compound  space group  system  experiment  theory  remark  V/N [Å³ per atom]
TaAg2  I4/mmm  at 9 GPa  -  EAM (force field)  doubtful: it relaxed to a cell whose proportions differ from the given one's by over 8%  16.4
B1 MgO  -  +2.4% biaxial strain in the (001) plane  unstrained MgO (Fm-3m): volume 9.34 Å³/atom (296 K, diffraction)  DFT-LDA  -  9.5
Al4SSe2Te  P3m1, No. 156  -  -  PBE+D4  -  25.2
PbSiAs2  R3m  -  -  PBE+D3(BJ)  -  28.3
AlB2-type B2Nb  -  -  -  r²SCAN  -  9.2
MnSe  P63/mmc, No. 194  -  MnSe (P63mc): volume 24.70 Å³/atom (diffraction)  GGA-PBE  -  19.1
Ge2Ru6Si  P-6, No. 174  +1% biaxial strain in the (0001) plane  -  PET-OMAD-S (machine-learned potential)  -  13.9
ordered GaTe0.5Se0.5  P-6m2, No. 187  -2.4% biaxial strain in the (0001) plane  -  PBE+D3(BJ)  -  26.3
Ga2Al3P5  I-4m2  -  -  PET-MAD-S 1.6 (machine-learned potential)  -  20.4
CuIn3  C2/m, No. 12  -  -  GGA-PBEsol  -  21.3
PdSe  F-43m, No. 216  -  PdSe (P42/mbc): volume 19.50 Å³/atom (153 K, diffraction)  GGA-PBEsol  -  22.0
AgW  Pm-3m, No. 221  at 8 GPa  -  rev-vdW-DF2  -  15.9
NbO6SbTi  P-1, No. 2  +1% biaxial strain in the (001) plane  -  PET-MAD-S 1.6 (machine-learned potential)  -  12.5
ordered Ti0.5Hf0.5Si2  F222, No. 22  -  -  GGA-PBEsol  -  14.9
cubic perovskite MgO3Sn  -  -  -  GGA-PBEsol  -  12.7
Hf2N5V3  R-3m, No. 166  +0.8% biaxial strain in the (0001) plane  -  SevenNet-l3i5 (machine-learned potential)  -  9.9
GeO8Zr3  Pmmm, No. 47  -  GeO8Zr3 (I-42m): volume 10.91 Å³/atom (diffraction)  GGA-PBEsol  -  10.4
AuIn  Pm-3m  -  -  PET-OMat-S (machine-learned potential)  -  21.6
Na2O  Pn-3m  -  Na2O (Fm-3m): volume 14.25 Å³/atom (diffraction)  DFT-LDA  -  19.7
TaCrAlC  P63mc  -  -  r²SCAN  -  12.7
Eu2Ga9Sr3  R-3m, No. 166  -  -  PBE+U  -  24.2
Bi5GaIn5Sb  Pmm2, No. 25  -  -  PBE+D3(BJ)  -  28.5
GeTiO3  Amm2  at 4 GPa  -  MACE-MPA-0 (machine-learned potential)  -  12.1
GaSb2Sc  R-3m, No. 166  -  -  PET-MAD-S 1.6 (machine-learned potential)  -  24.9